Compound; Symmetry; Theory; Result; observed
Bi3O2(AsO4)2; P-1; DFT-r2SCAN; volume per atom 14.3 Å3/atom; volume = 14.34 Å³/atom (diffraction)
Ba6RhAu2Zn; R3, rhombohedral; DFT-r2SCAN; E_f -0.40 eV atom⁻¹; -
Sr2Ag4In5; Fmmm, orthorhombic; DFT-r2SCAN; volume per atom 25.5 Å3/atom; -
Zr2TeSe2; Immm, orthorhombic; r2SCAN+rVV10; ρλ along the worst axis 48.8 ×10⁻¹⁶ Ω m²; -
Ba2MnScSe5; Cmc2_1, orthorhombic; r2SCAN+rVV10; "Mn-site V_zz 1.08 ×10²¹ V/m²; EFG asymmetry parameter η at the Mn site 0.37; Mn quadrupolar coupling constant C_Q (absolute value) 8.59 MHz; highest nuclear quadrupole resonance frequency of manganese 2.51 MHz; Sc-site V_zz 1.43 ×10²¹ V/m²; EFG asymmetry parameter η at the Sc site 0.77"; -
NpPd2Ge2; I4/mmm, tetragonal; DFT-r2SCAN; computed SOC-corrected band gap 0.00 eV; -
Eu2FeSbO6; C2/m, monoclinic; r2SCAN+U; "site-projected magnetic moment of Eu 6.39 Bohr magnetons; site-projected magnetic moment of Fe -3.50 Bohr magnetons"; -
SiTe; Cmc21; r2SCAN+rVV10; "elastic stiffness C11 113 GPa; elastic stiffness C12 21.0 GPa; elastic stiffness C13 4.8 GPa; elastic stiffness C22 27.2 GPa; elastic stiffness C23 6.2 GPa; elastic stiffness C33 102 GPa"; -